BeP2(001) surface (space group P2_1/c), 10.3 Å thick film; PBEsol+D3(BJ); ionization energy: 5.27 eV
BaSr3O8 (space group Pmm2); PBEsol; optical absorption threshold at 10 per micron: 5.427 eV; reflectivity at 589 nm: 8.639 %; real refractive index (589 nm): 1.833; k at 589 nm: 0.000; real refractive index (193 nm): 2.170; k at 193 nm: 0.316
CeRu2P2(100) surface (space group I4/mmm), 4.0 Å thick film; r²SCAN; γ_surf: 1.55 J m⁻²
Mg4GaSn (space group P4/mmm); OFR2; calculated E_gap: 0.00 eV
rhombohedral perovskite LaCuO3, copper-site cobalt, 1-in-8 replacement; r²SCAN; density of states N(E) averaged over approximately E_F ± 0.4 eV: 0.119 states/eV per atom; spin polarization ratio near the Fermi energy: -7.78 %; net spin magnetic moment per cell: 1.996 μB; maximum spin magnetic moment on a single atom: 2.557 μB
CaAl2S4 (space group I422), calcium-site potassium, 1-in-4 replacement; PBEsol; calculated largest energy gap near the Fermi level: 3.340 eV; calculated energy gap between occupied and unoccupied states: 0.000 eV; vs measured: undoped CaAl2S4 (Fddd): band gap 4.63 eV (single crystal, 300 K, optical energy gap)
TaP (space group I4_1md), tantalum-site tin, 1-in-18 replacement; PBEsol; substitutional energy: 4.53 eV
LaMnNP (space group P4/nmm), neutral P vacancy, 32-atom cell, from the pure elements; HSE06 (remark: doubtful: it includes the strain energy of another functional's geometry); E_form: 4.47 eV
SrCd6Ag4 (space group P-6m2); r²SCAN; density ρ: 8.056 g/cm3; average distance from each atom to its closest neighbor: 2.848 Å; lattice constant a: 7.863 Å; lattice constant c: 4.595 Å; average nearest-neighbor distance around Ag (CN = 8): 2.880 Å
YNi4GaAl2 (space group R-3m); PBEsol; calculated E_gap: 0.00 eV
RbCuO (space group I4/mmm), rubidium-site barium, 1-in-12 replacement; HSE06; calculated largest energy gap near the Fermi level: 2.551 eV; calculated energy gap between occupied and unoccupied states: 0.000 eV
pyrite-type SnO2 (space group Pa-3), oxygen-site hydrogen, 1-in-16 replacement; r2SCAN+D3(BJ)-ATM; substitutional energy: 4.76 eV
Cs2ScInO4 (space group P2/m); r²SCAN (remark: doubtful); hole effective mass m_h* harmonically averaged over directions: 1.067 m_0
InTaO4 (space group Cmmm), neutral O vacancy (next to 1 In and 2 Ta), 24-atom cell, from the pure elements; HSE06 (remark: doubtful: it includes the strain energy of another functional's geometry); E_form: 4.70 eV
Y3Ir2Pd (space group C2/m), Cd substituting for Pd, 1 in 4; optB88-vdW; density of states N(E) averaged over approximately E_F ± 0.4 eV: 0.502 states/eV per atom
SrYO(110) surface (space group C2/m), 7.8 Å thick film; PBEsol (remark: doubtful: the cells may differ in a second way, such as a distortion that only some of them made, so their differences needn't come from the stated change); γ_surf: 0.64 J m⁻²
Ga5NP4(100) surface (space group Imm2), 5.6 Å thick film; HSE06@PBE; ionization energy: 5.91 eV
CaSn4Se6 (space group Cmm2); r²SCAN; density of states N(E) averaged over approximately E_F ± 0.4 eV: 0.376 states/eV per atom
Nb5Si3 (space group Fmmm), Pt substituting for Nb (11-fold site), 1 in 20; r²SCAN (remark: doubtful); substitutional energy: 1.28 eV
Ba8AuAg3 (space group R-3m), neutral vacant barium site (next to 3 Ag), 24-atom supercell; mBEEF; density of states N(E) averaged over approximately E_F ± 0.4 eV: 1.102 states/eV per atom
HfTiCr4 (space group F-43m), neutral hafnium-on-chromium antisite defect, 24-atom supercell; MS-PBEl; density of states N(E) averaged over approximately E_F ± 0.4 eV: 0.777 states/eV per atom
Mn3CoFe6Ni6 (space group I4mm); MACE-MPA-0 (machine-learned potential); isotropic aggregate V_S: 2.996 km s⁻¹; Debye temperature from elastic constants: 439.5 K
Pb4Sn4Se2TeS5 (space group Pm); vdW-DF3-opt2 (remark: doubtful: it includes the strain energy of another functional's geometry); enthalpy of formation: -0.53 eV atom⁻¹
Ta2Sn3SSe9 (space group P3m1), neutral vacant tantalum site (site 1 of 2), 45-atom simulation cell, with respect to the elemental phases; HSE06+D3(BJ) (remark: doubtful: it includes the strain energy of another functional's geometry); E_form: 3.70 eV